Computed values

Experimentally, YBiO3 (defective fluorite-type cubic, Fm-3m) has a smallest direct gap of 3.6 eV (film, spectroscopic ellipsometry and optical transmission). We ran HSE on YBiO3 (R3c) and found that its calculated E_gap is 4.3 eV.

When Li3Al2VO6 (C2/m) is calculated with HSE, the calculated E_gap is 3.2 eV.

When Ba2TiO4 (dibarium titanate) (I4/mmm) is calculated with TASK, the calculated E_gap is 2.6 eV.

We ran HSE on CaMg3Si4O12 (C2) and found that its calculated E_gap is 6.8 eV.

When RbHf2N3 (I4/mmm) is calculated with HSE, the calculated E_gap is 2.4 eV.

Measurements on Si0.5Ge0.5 (alloy, amorphous) find an optical gap of 1.43 eV (film, hydrogenated a-Si,Ge:H, about 50 at.% Ge, magnetron sputtered, Tauc plot). When zinc-blende GeSi (F-43m) is calculated with DD-RSH-CAM with spin-orbit coupling, the calculated E_gap is 0.9 eV.

As measured, SnS (Pnma) has a band gap of 1.1 eV. We ran G0W0 from HSE06 with spin-orbit coupling on α-stannous sulfide (Pnma) (start: HSE06) and found that its calculated E_gap is 1.4 eV.

We ran HSE on Ag2GeTeO6 (R3) and found that its calculated E_gap is 2.1 eV.

When Ac2MnO5 (Pnma) is calculated with HSE, the calculated E_gap is 3.9 eV.

When SnBrF (P4/nmm) is calculated with G0W0 with spin-orbit coupling, the calculated E_gap is 3.4 eV.

When Cu3VTe2Se2 (Cmm2) is calculated with HSE, the calculated E_gap is 1.2 eV.

When Ti2Ga (P63/mmc) is calculated with r²SCAN, the calculated E_gap is 0.0 eV.

When Cs3Ag2F6 (C2/c) is calculated with HSE, the calculated E_gap is 2.3 eV.

We ran r2SCAN+U on CaMgGeO4 (Pnma) and found that its calculated E_gap is 4.5 eV.

We ran HSE on AgSbBr4 (C2/c) and found that its calculated E_gap is 2.8 eV.

When HfRuB2 (Pnma) is calculated with r²SCAN, the calculated E_gap is 0.0 eV.

We ran HSE on SrTeO3 (strontium tellurite) (P2_1/c) and found that its calculated E_gap is 5.1 eV.

When La4Bi3Te (R-3m) is calculated with r2SCAN+rVV10, the calculated E_gap is 0.0 eV.

We ran r2SCANh on Sn8TaNb7O28 (Cm) and found that its calculated E_gap is 2.5 eV.

We ran HSE on GaV3O8 (Cm) and found that its calculated E_gap is 2.2 eV.

We ran HSE on NaSr6Nb(BO3)6 (R-3) and found that its calculated E_gap is 4.6 eV.

We ran HSE on Ag2CdSnTe3Se (Cm) and found that its calculated E_gap is 0.6 eV.

When LiScO2 (I41/amd) is calculated with HSE, the calculated E_gap is 5.8 eV.

When Ag2BeSiS4 (I-4) is calculated with HSE06+D3, the calculated E_gap is 3.4 eV.